Simulation summary

- tetragonal Cs₂AlF₅ (dicesium pentafluoroaluminate) (P4/mmm): r2SCAN meta-GGA (remark: without LO-TO splitting) highest phonon wavenumber at q = 0 (without LO–TO splitting) 625 cm^-1
- CsScTe2 (Ama2): DFT (PBEsol) average volume per atom 47.5 A^3/atom
- tetragonal Co₂NiAl₃ intermetallic (P4/mmm): PBEsol+DMFT largest local d moment surviving at long times in the paramagnet 0.214 μB, largest instantaneous d-shell magnetic moment 1.322 μB, effective mass enhancement 1.404
- alpha-elemental boron, +2.25% [112̄0] uniaxial strain: r²SCAN0 calculated band gap E_g 2.86 eV [experimental value: unstrained B (β-rhombohedral, R-3m): band gap = 1.5 eV (approximate)]
- orthorhombic SrZnInGe₂ (strontium zinc indium germanide) (Imm2): r2SCAN meta-GGA average volume per atom 23.0 A^3/atom
- CsGaAsH (P3m1): DFT (PBEsol) bulk modulus K 34 GPa
- monoclinic Pb₂ZrTiO₆ (lead zirconate titanate 50/50) (Cm), ε_biax = -1.5% in the (010) plane: MACE-MPA-0 (machine-learned potential) elastic strain energy 4.241 meV atom⁻¹, mean in-plane stress σ_∥ (positive = tensile) -3.131 GPa
- tetragonal Cd₃HgSe₄ (cadmium mercury selenide) (I4̄2m): DFT-LDA calculated band gap E_g 0.00 eV
- HfZrSi2As2 (P4mm): HSE06 hybrid DFT E_f -0.81 eV/atom
- AgAuSn (I4mm): SevenNet-0 (machine-learned potential) frequency of the lowest Γ-point optical mode (negative values denote imaginary frequencies) 53.17 cm^-1
- CuTa2Sb3 (P-4m2): HSE06 hybrid DFT bulk modulus K 139 GPa
- Ca2AlTaO6 (R-3): DFT (PBEsol) CBM effective mass 1.24 m_e
- BaSr2Ca3Mg6 (C2/m): SevenNet-0 (machine-learned potential) average volume per atom 34.8 A^3/atom
- rhombohedral LaInO₃ (lanthanum indium oxide) (R3̄c): SCAN+rVV10 average volume per atom 13.9 A^3/atom [experimental value: LaInO3 (Pnma): volume = 13.97 Å³/atom (295 K, diffraction)]
- tetragonal Li₂ClBr (P4̄m2), 2 GPa: r2SCAN meta-GGA volumetric change -7.023 %
- rhombohedral Pb₄MgS₅ (lead magnesium sulfide) (R3̄m), 2 GPa: DFT (PBEsol) average volume per atom 23.3 A^3/atom